First-principles data

As measured, unstrained AgCd (Pm-3m) has a volume of 18.46 Å³/atom (diffraction). Calculations on AgCd (Pm-3m) (ε_biax = +0.75% in the (001) plane) with r2SCAN yield a volume of 19 Å³/atom.
Calculations on H6MnNaRb (F-43m) with PBEsol yield a volume of 14 Å³/atom.
Calculations on CuAlSnSe4 (I-4) with PBEsol yield a volume of 24 Å³/atom.
When unstrained HgO (Pnma) is measured, the volume is 16.07 Å³/atom (diffraction). Calculations on montroydite (HgO) (Pnma) (-0.8% biaxial strain in the (010) plane) with rev-vdW-DF2 yield a volume of 17 Å³/atom.
With r2SCAN, we obtain for AgAuGa2Se4 (Aem2) a volume of 25 Å³/atom.
Calculations on HfNbS8Zr2 (I4/mmm) with MACE-MPA-0 (machine-learned potential) yield a volume of 20 Å³/atom.
In the lab, C30H36Br2N2O4 (P-1) at ambient pressure shows a volume of 9.52 Å³/atom (153 K, diffraction). With rVV10, we obtain for C30H36Br2N2O4 (P-1) (P = 0.5 GPa) (remark: doubtful: the cell isn't fully relaxed) a volume of 9 Å³/atom.
As measured, C20H14N2S6 (P21/c) at ambient pressure has a volume of 12.11 Å³/atom (271 K, diffraction). With rVV10, we obtain for C20H14N2S6 (P21/c) (P = 1.5 GPa) a volume of 11 Å³/atom.
Calculations on GeHg2Te4 (I-4) with GAM yield a volume of 37 Å³/atom.
With MACE-MPA-0 (machine-learned potential), we obtain for Co4MoNi2W (Cmmm) (ε_biax = +2.4% in the (010) plane) a volume of 12 Å³/atom.
Calculations on B6CaCrV (Imm2) (ε_biax = +0.8% in the (001) plane) with r2SCAN yield a volume of 9 Å³/atom.
Calculations on IrV5 (Cmmm) (P = 6 GPa) with r2SCAN yield a volume of 13 Å³/atom.
With MS0, we obtain for Cd3SSnTe3 (P3m1) a volume of 34 Å³/atom.
Calculations on LaIrPd (Imma) (+1.5% biaxial strain in the (001) plane) with HSE06 yield a volume of 19 Å³/atom.
Calculations on CoPd2PtSi5 (P3m1) (-3% [0001] uniaxial strain) with HSE06 yield a volume of 15 Å³/atom.
Calculations on AlIrO4 (I41md) (P = 5 GPa) with SevenNet-0 (machine-learned potential) yield a volume of 10 Å³/atom.
With r2SCAN+D3(BJ), we obtain for Ga3SSe2 (P3m1) a volume of 23 Å³/atom.
Calculations on CrSbO4 (Cmmm) with CHGNet 0.3.0 (machine-learned potential) yield a volume of 11 Å³/atom.
With PET-OMat-S (machine-learned potential), we obtain for AsFeMn2 (F-43m) (ε_biax = +1% in the (110) plane) a volume of 12 Å³/atom.
In the lab, unstrained C10H6Te2 (P-1) shows a volume of 13.11 Å³/atom (298 K, diffraction). With r2SCAN+D3(BJ), we obtain for C10H6Te2 (P-1) (-3.6% biaxial strain in the (001) plane) a volume of 12 Å³/atom.
With r2SCAN, we obtain for Al3CuNiPt3 (I4mm) (ε_biax = -1% in the (100) plane) a volume of 14 Å³/atom.
With r2SCAN, we obtain for CoFe6 (R-3m) (P = 1.5 GPa) a volume of 11 Å³/atom.
Experimentally, unstrained Y2C (R-3m) has a volume of 22.71 Å³/atom (diffraction). Calculations on anti-CdCl2-type yttrium hypocarbide (ε_biax = -0.75% in the (10-10) plane) with r2SCAN yield a volume of 23 Å³/atom.
Calculations on W4Ta3ReSn4 (Amm2) with PBEsol yield a volume of 19 Å³/atom.